Simulation summary

| Compound | Space group | Case | Method | Remark | Result | experiment |
|---|---|---|---|---|---|---|
| aluminum | Fm-3m, cubic | - | PBEsol | - | elastic constant C44 39.11 GPa; Poisson's ratio (Hill average) 0.315; longitudinal speed of sound in a polycrystal 6.827 km/s; transverse speed of sound in a polycrystal 3.548 km/s; elastic Debye temperature 467.5 K | C44 = 28.5 GPa (cubic, single crystal, 298 K), Poisson's ratio = 0.33 (cast), longitudinal speed of sound = 6320 m/s (acoustic wave velocities), transverse speed of sound = 3.04 km/s (298 K), Debye temperature = 426 K (calorimetric, limit T to 0 K) |
| Fe4Pt | R-3m | on the lattice of Fe4Co | PBEsol | - | magnetic moment 2.12 μB per atom | - |
| tetragonal barium titanate | - | +2% biaxial strain in the (001) plane | PET-OMat-S (machine-learned potential) | - | volume 13.6 Å³ per atom | unstrained BaTiO3 (P4mm): volume = 12.85 Å³/atom (diffraction) |
| YAlO3 | Imma | - | SevenNet-0+D3(BJ) (machine-learned potential) | without LO-TO splitting | highest zone-center phonon 759 cm⁻¹ | - |